Calculated properties

crystal	symmetry	case	method	remark	result	observed
4H-AgI	P6_3mc, #186	2D sheet, 2-layer	optPBE-vdW	-	conduction band minimum below the vacuum level 4.07 eV	-
La7Bi3N2	I4/mmm, #139	neutral bismuth-on-lanthanum antisite defect (site 1 of 3), supercell of 24 atoms	N12	-	average DOS within approximately ±0.4 eV of the Fermi level 0.964 states/eV per atom	-
AgBS2	C2/c, #15	-	r2SCAN	-	conduction-band effective mass 0.77 mₑ	-
CsPbCl2Br	P4/mbm, #127	(100) surface, 7.7 Å thick	r2SCAN+D3(BJ)	-	theoretical energy band gap 3.28 eV	bulk CsPbCl2Br (alloy, Pnma): band gap = 2.88 eV
NiZrF6	R-3, #148	-	optB88-vdW	-	highest spin magnetic moment among all atomic sites 1.710 μB	-
Cu3Sn	-	(001) surface slab, ~10 Å thick, outermost Sn replaced by In	PBEsol	-	average DOS within approximately ±0.2 eV of the Fermi level 0.339 states/eV per atom	-
TaNi4P2	P4_2/mnm, #136	(001) surface, 7.0 Å thick	HSE06	doubtful: it includes the strain energy of another functional's geometry	surface energy 2.17 J/m2	-
Ag2TeS2Se	Cmc2_1, #36	(010) surface, 4.2 Å thick	optB88-vdW	-	ionisation energy 5.20 eV	-